| compound | symmetry | case | functional | remark | result | measured |
|---|---|---|---|---|---|---|
| orthorhombic IrCu | Cmmm | - | PBEsol | - | V/N 13.2 Å3/atom | - |
| AsI3 | R-3 | - | PBE+D3(BJ) | - | lowest ω_opt(Γ) (< 0 if imaginary) 43.01 cm^-1; ⟨ε∞⟩ 8.650; polarization-averaged long-wavelength refractive index 2.941; birefringence (ne − no) -0.455 | electronic permittivity 4.8 (in the basal plane), refractive index 2.59 (hexagonal, at 589 nm, in the basal plane, approximate) |
| rock-salt LuS | Fm-3m | -3% biaxial strain in the (110) plane | PET-OMat-S (machine-learned potential) | - | V/N 18.9 Å3/atom | unstrained LuS (Fm-3m): volume 18.85 Å³/atom (diffraction) |
| monoclinic ordered Cd0.75Zn0.25Se | Pm | +1.6% strain applied along the [100] axis | HSE06@PBE | - | computed lowest direct bandgap 1.431 eV | - |
| trigonal Mg6SSe4Te | P3m1 | - | MACE-MPA-0 (machine-learned potential) | - | elastic constant C44 15.45 GPa; isotropic Poisson ratio (VRH) 0.340; vL (polycrystal) 4.654 km/s; polycrystalline transverse sound velocity 2.290 km/s; θD from the mean sound velocity 253.3 K | - |
| trigonal GeBi3SbTe7 | P3m1 | +1.2% equibiaxial strain in (0001) | GLLB-SC | - | harmonic mean of the directional hole effective masses 0.158 m0 | - |
| tetragonal Cd4SnSiO8 | I-4 | -0.75% strain applied along the [001] axis | PBEsol | - | V/N 14.5 Å3/atom | - |
| rhombohedral AlBiFe2O6 | R3 | -3% strain applied along the [0001] axis | PBEsol | - | cell length a 5.240 Å; unit cell dimension c 13.44 Å; ρ 6.916 g cm⁻³; average nearest-neighbor distance ⟨dNN⟩ 1.964 Å; minimum first-shell distance around O 1.909 Å; maximum first-shell O–neighbour separation r_max 2.126 Å | - |
| rock-salt CaS | Fm-3m | - | HSE06 | - | computed lowest direct bandgap 4.273 eV | smallest direct gap 5.34 eV (NaCl type, single crystal, 2 K, direct gap at X point) |
| orthorhombic BaSnHf2O6 | Amm2 | +1% strain applied along the [100] axis | PBE | - | maximum first-shell Ba–neighbour separation r_max 3.082 Å; mean transverse normal strain -0.226 % | - |
| cubic RbBr | Pm-3m | - | GW (G0W0@PBE) | - | computed lowest direct bandgap 7.051 eV | RbBr (Fm-3m): band gap 7.7 eV (single crystal) |
| tetragonal LaLuAl2O6 | I-42m | at a pressure of 6 GPa | PBE+D3(BJ) | - | conduction-band effective mass 0.71 m0 | - |
| trigonal Al2BP3 | P3m1 | - | TPSS | - | computed lowest direct bandgap 1.205 eV | - |
| tetragonal Au4Al5Sn3 | P-42m | - | r2SCAN+SOC | doubtful: it includes the strain energy of another functional's geometry | formation energy per atom -0.30 eV atom⁻¹ | - |
| orthorhombic PdNiSn2 | Pmc21 | -3% strain applied along the [010] axis | PBE | - | computed bandgap energy 0.00 eV | - |
| trigonal CrCdSTe | P3m1 | with the lattice vectors of CrMnSTe | PBEsol | - | average nearest-neighbor distance ⟨dNN⟩ 2.460 Å; average nearest-neighbor distance at the 7-coordinate Cd site 2.731 Å | - |
| chalcopyrite AgAlTe2 | - | +1.6% equibiaxial strain in (001) | PBE+SOC | - | computed bandgap energy 0.79 eV | unstrained AgAlTe2 (I-42d): band gap 2.3 eV |
| SnGe | P3m1 | +1% biaxial strain in the (0001) plane | LDA | - | E_strain 1.921 meV atom⁻¹; direction-averaged in-plane stress σip (positive for tension) 1.097 GPa | - |
| Ta2NbSbO10 | Pm | -1% uniaxial strain along [100] | PET-OMAD-S (machine-learned potential) | - | V/N 13.7 Å3/atom | - |
| BiSbSe3 | - | sheet | PBE | - | E_vac − E_CBM 5.06 eV | - |
| rhombohedral TiCoNiSi3 | R3m | -2% equibiaxial strain in (0001) | PET-OMat-S (machine-learned potential) | - | E_strain 10.29 meV atom⁻¹; direction-averaged in-plane stress σip (positive for tension) -6.174 GPa | - |
| monoclinic Co2Ni2GeSi3 | Pm | -3% equibiaxial strain in (100) | PBEsol | - | average DOS within approximately ±0.2 eV of the Fermi level 0.358 states/eV per atom; E_strain 17.87 meV atom⁻¹; direction-averaged in-plane stress σip (positive for tension) -7.852 GPa | - |
| rhombohedral Tl3AsSe3 | R3m | - | r2SCAN | - | harmonic mean of the directional hole effective masses 0.447 m0 | - |
| cubic ordered CuI0.25Cl0.75 | P-43m | -2% equibiaxial strain in (111) | MACE-MPA-0 (machine-learned potential) | - | E_strain 3.313 meV atom⁻¹; direction-averaged in-plane stress σip (positive for tension) -1.190 GPa | - |